DFT results

According to DFT-PBE, K4Ni7Ge2 [R-3m] has a length of lattice vector a of 5.760 Å and a cell length c of 27.46 Å. At the DFT-PBEsol level, ordered HgS0.5Se0.5 [R-3m, rhombohedral] shows a length of lattice vector a of 3.938 Å, a cell length c of 19.38 Å, a crystallographic density Dx of 9.803 g/cm³ and a ⟨dNN⟩ of 2.771 Å. According to DFT-PBE, TbNiAl4 [Cmcm, orthorhombic] has a length of lattice vector a of 4.069 Å, a b lattice parameter of 15.43 Å and a cell length c of 6.626 Å. At the DFT-PBE level, Mg3SSeTe [P3m1, trigonal] (uniaxially strained by -0.5% along [11-20]) shows a length of lattice vector a of 4.279 Å, a cell length c of 10.56 Å, a crystallographic density Dx of 3.101 g/cm³, a ⟨dNN⟩ of 2.566 Å, a shortest Te–neighbor distance in the first coordination shell of 2.729 Å and a largest Te–ligand distance in the first coordination shell of 2.804 Å. At the DFT-PBEsol level, PbSbS2Br [C2/m, monoclinic] (uniaxially strained by +2% along [100]) shows a length of lattice vector a of 13.97 Å, a b lattice parameter of 3.958 Å, a cell length c of 10.05 Å, a crystallographic density Dx of 5.651 g/cm³, a ⟨dNN⟩ of 2.717 Å and a shortest Pb–neighbor distance in the first coordination shell of 2.909 Å. According to DFT-PBE, In3AlGa2P3As3 [P31m, trigonal] has a length of lattice vector a of 7.127 Å, a cell length c of 13.65 Å, a crystallographic density Dx of 4.582 g/cm³, a ⟨dNN⟩ of 2.506 Å, a shortest P–neighbor distance in the first coordination shell of 2.472 Å and a largest P–ligand distance in the first coordination shell of 2.585 Å. According to DFT-PBE, ordered Ta0.5Nb0.5N [P-6m2, hexagonal] has a length of lattice vector a of 2.976 Å, a cell length c of 5.598 Å, a crystallographic density Dx of 11.67 g/cm³, a ⟨dNN⟩ of 2.213 Å, a shortest N–neighbor distance in the first coordination shell of 2.211 Å and a largest N–ligand distance in the first coordination shell of 2.222 Å. According to DFT-PBE, ordered In0.5Al1.5O3 [R3, rhombohedral] has a length of lattice vector a of 5.005 Å, a cell length c of 13.46 Å, a crystallographic density Dx of 4.976 g/cm³ and a ⟨dNN⟩ of 1.912 Å. At the DFT-PBE level, Ti3Se2O4 [C2, monoclinic] ((001) biaxial strain, ε = +1.5%) shows a length of lattice vector a of 6.004 Å, a b lattice parameter of 11.57 Å, a cell length c of 6.663 Å, a crystallographic density Dx of 2.630 g/cm³, a ⟨dNN⟩ of 1.947 Å and a shortest Se–neighbor distance in the first coordination shell of 2.411 Å. According to DFT-PBEsol, HfNiSi2 [Pmn2_1, orthorhombic] ((001) biaxial strain, ε = +2.25%) has a length of lattice vector a of 3.917 Å, a b lattice parameter of 5.742 Å, a cell length c of 5.041 Å, a crystallographic density Dx of 8.594 g/cm³, a ⟨dNN⟩ of 2.468 Å and a shortest Ni–neighbor distance in the first coordination shell of 2.400 Å. Measurements on Ni3Sn4 (C2/m) find a = 12.214, b = 4.06, c = 5.219 Å (diffraction, on the paper's own axes). Measurements on unstrained Ni3Sn4 (C2/m) find a density of 8.65 g/cm³ (298 K). At the DFT-PBEsol level, Ni3Sn4 [C2/m] (+0.8% biaxial strain in the (010) plane) shows a length of lattice vector a of 12.19 Å, a b lattice parameter of 4.001 Å, a cell length c of 5.221 Å, a crystallographic density Dx of 8.797 g/cm³, a ⟨dNN⟩ of 2.572 Å and a shortest Ni–neighbor distance in the first coordination shell of 2.527 Å. When Cd2Os2O7 (Fd-3m) is measured, a = 10.16 Å (pyrochlore, single crystal, 180 K, single-crystal X-ray diffraction). At the DFT-PBEsol level, pyrochlore Cd2Os2O7 shows a length of lattice vector a of 10.16 Å, a crystallographic density Dx of 9.078 g/cm³ and a ⟨dNN⟩ of 1.999 Å. Experiment gives MoO3 (P21/c) a = 7.425 Å (neutron powder diffraction, on the paper's own axes). Experiment gives unstrained MoO3 (molybdite, orthorhombic, Pnma) a density of 4.692 g/cm³ (294 K). At the DFT-PBEsol level, beta′-MoO3 ((001) biaxial strain, ε = -1%) shows a length of lattice vector a of 7.182 Å, a b lattice parameter of 7.573 Å, a cell length c of 10.63 Å, a crystallographic density Dx of 4.464 g/cm³, a ⟨dNN⟩ of 1.770 Å and a shortest O–neighbor distance in the first coordination shell of 1.727 Å. According to PBE+U, NaLiCoO2 [P2_1/c, monoclinic] has a length of lattice vector a of 7.390 Å, a b lattice parameter of 5.693 Å, a cell length c of 5.507 Å and a β angle of the conventional unit cell of 90.70 degrees. Experiment gives LiBr (Fm-3m) a = 5.49 Å (298 K) and a density of 3.46 g/cm³ (cubic, 298 K). At the DFT-PBE level, rock-salt LiBr shows a length of lattice vector a of 5.511 Å, a crystallographic density Dx of 3.446 g/cm³, a ⟨dNN⟩ of 2.755 Å, a shortest Br–neighbor distance in the first coordination shell of 2.755 Å and a largest Br–ligand distance in the first coordination shell of 2.755 Å. In experiments on V2O5 (orthorhombic, Pmmn), the density is 3.35 g/cm³. At the DFT-PBEsol level, V2O5 [P-1, triclinic] shows a length of lattice vector a of 4.276 Å, a b lattice parameter of 6.544 Å, a cell length c of 6.687 Å, a crystallographic density Dx of 3.340 g/cm³ and a ⟨dNN⟩ of 1.668 Å. Experiment gives unstrained AlYO3 (Pnma) a density of 5.37 g/cm³ (298 K, Ce-activated). At the DFT-PBEsol level, AlYO3 [P3m1, trigonal] ((0001) biaxial strain, ε = +1%) shows a length of lattice vector a of 3.349 Å, a cell length c of 6.101 Å, a crystallographic density Dx of 4.592 g/cm³, a ⟨dNN⟩ of 1.972 Å, a shortest Al–neighbor distance in the first coordination shell of 1.779 Å and a largest Al–ligand distance in the first coordination shell of 1.942 Å. According to DFT (LDA), CoCdSb2S2 [Pm, monoclinic] has a length of lattice vector a of 5.159 Å, a b lattice parameter of 3.720 Å, a cell length c of 6.206 Å, a crystallographic density Dx of 6.679 g/cm³, a ⟨dNN⟩ of 2.390 Å and a β angle of the conventional unit cell of 91.32 degrees. According to DFT-PBEsol, ordered Cd0.5Zn0.5S0.75Se0.25 [P3m1, trigonal] ((0001) biaxial strain, ε = +3%) has a length of lattice vector a of 4.115 Å, a cell length c of 12.89 Å, a crystallographic density Dx of 4.664 g/cm³, a ⟨dNN⟩ of 2.446 Å, a shortest Zn–neighbor distance in the first coordination shell of 2.319 Å and a largest Zn–ligand distance in the first coordination shell of 2.488 Å. According to DFT-PBEsol, Ta3V7Ge6 [P-62m, hexagonal] has a length of lattice vector a of 7.343 Å, a cell length c of 4.927 Å, a crystallographic density Dx of 9.638 g/cm³, a ⟨dNN⟩ of 2.505 Å, a shortest Ta–neighbor distance in the first coordination shell of 2.603 Å and a largest Ta–ligand distance in the first coordination shell of 3.196 Å. At the DFT-PBE level, AuAg3In3Ga [Amm2, orthorhombic] ((010) biaxial strain, ε = -2%) shows a length of lattice vector a of 5.122 Å, a b lattice parameter of 6.487 Å, a cell length c of 9.823 Å, a crystallographic density Dx of 9.511 g/cm³, a ⟨dNN⟩ of 2.906 Å and a shortest Au–neighbor distance in the first coordination shell of 2.905 Å. According to DFT-PBE, LaFe2BSi [Cmcm, orthorhombic] has a length of lattice vector a of 4.084 Å, a b lattice parameter of 10.68 Å and a cell length c of 6.877 Å. At the rev-vdW-DF2 level, Pt3S2Se4 [C2/m, monoclinic] (uniaxially strained by -2.4% along [010]) shows a length of lattice vector a of 12.29 Å, a b lattice parameter of 3.619 Å, a cell length c of 8.196 Å, a crystallographic density Dx of 8.846 g/cm³, a ⟨dNN⟩ of 2.459 Å and a shortest S–neighbor distance in the first coordination shell of 2.409 Å. According to DFT-PBE, Ba4SbNbS8 [C2/m] (-2.4% uniaxial strain along [010]) has a length of lattice vector a of 16.69 Å, a b lattice parameter of 4.844 Å, a cell length c of 10.09 Å, a crystallographic density Dx of 4.363 g/cm³ and an avg. transverse strain εT of 0.512 %. According to r2SCAN+D3(BJ), ZrPtS4 [P2/m, monoclinic] ((100) biaxial strain, ε = -0.75%) has a length of lattice vector a of 5.810 Å, a b lattice parameter of 3.587 Å, a cell length c of 5.874 Å, a crystallographic density Dx of 5.626 g/cm³, a ⟨dNN⟩ of 2.443 Å and a shortest S–neighbor distance in the first coordination shell of 2.413 Å. At the DFT-r2SCAN level, W2MoO9 [P-3m1] (+1.5% uniaxial strain along [0001]) shows a length of lattice vector a of 5.349 Å, a cell length c of 6.685 Å, a crystallographic density Dx of 6.091 g/cm³, a ⟨dNN⟩ of 1.902 Å, a shortest Mo–neighbor distance in the first coordination shell of 1.899 Å and a largest Mo–ligand distance in the first coordination shell of 1.899 Å. According to DFT (LDA), AgAuNi4Sn4 [Pm, monoclinic] has a length of lattice vector a of 5.240 Å, a b lattice parameter of 4.213 Å, a cell length c of 7.311 Å, a crystallographic density Dx of 10.44 g/cm³, a ⟨dNN⟩ of 2.545 Å and a β angle of the conventional unit cell of 90.04 degrees. At the DFT-PBEsol level, HfSn2SiO8 [Cmmm, orthorhombic] ((001) biaxial strain, ε = +1.5%) shows a length of lattice vector a of 6.628 Å, a b lattice parameter of 6.685 Å, a cell length c of 6.124 Å, a crystallographic density Dx of 7.001 g/cm³, a ⟨dNN⟩ of 1.927 Å and a shortest Sn–neighbor distance in the first coordination shell of 2.052 Å. In experiments on TeO2 (P212121), a = 4.351, b = 4.898, c = 8.576 Å (diffraction, on the paper's own axes). In experiments on TeO2 (paratellurite, P41212), the density is 6 g/cm³ (293 K). According to DFT-PBE, γ-TeO2 [P212121] has a length of lattice vector a of 4.476 Å, a b lattice parameter of 5.111 Å, a cell length c of 8.820 Å, a crystallographic density Dx of 5.254 g/cm³, a ⟨dNN⟩ of 1.899 Å and a shortest O–neighbor distance in the first coordination shell of 1.881 Å. According to DFT-PBE, AuHgSn8 [C222, orthorhombic] (uniaxially strained by +1.6% along [100]) has a length of lattice vector a of 6.863 Å, a b lattice parameter of 11.95 Å, a cell length c of 6.695 Å, a crystallographic density Dx of 8.147 g/cm³, a ⟨dNN⟩ of 2.934 Å and a shortest Hg–neighbor distance in the first coordination shell of 3.013 Å. Experimentally, NbRu (Pm-3m) has a = 3.176 Å (β austenite, B2, high-temperature phase). At the DFT-PBE level, β-NbRu shows a length of lattice vector a of 3.171 Å, a crystallographic density Dx of 10.10 g/cm³ and a ⟨dNN⟩ of 2.746 Å. In experiments on unstrained FeSb3 (skutterudite, Im-3), a = 9.212 Å. According to DFT-PBE, FeSb3 skutterudite (uniaxially strained by -0.8% along [111]) has a length of lattice vector a of 9.174 Å, a crystallographic density Dx of 7.247 g/cm³, a ⟨dNN⟩ of 2.549 Å, a shortest Sb–neighbor distance in the first coordination shell of 2.547 Å, a largest Sb–ligand distance in the first coordination shell of 2.554 Å and an avg. transverse strain εT of 0.251 %.